Simulation summary

Calculations on SrPbTi₂O₆ (space group I4̄2m, No. 121) (+3% strain applied along the [001] axis) with DFT-PBE yield a calculated smallest direct gap of 1.922 eV. When GaAl3O6 (alloy, R-3c) is measured, the band gap is 7.88 eV (film, XPS energy-loss onset). Calculations on GaAl3O6 (space group R3) (+4.5% shear strain between [11-20] and [1-100]) with PBE+D3(BJ) yield a calculated smallest direct gap of 4.843 eV.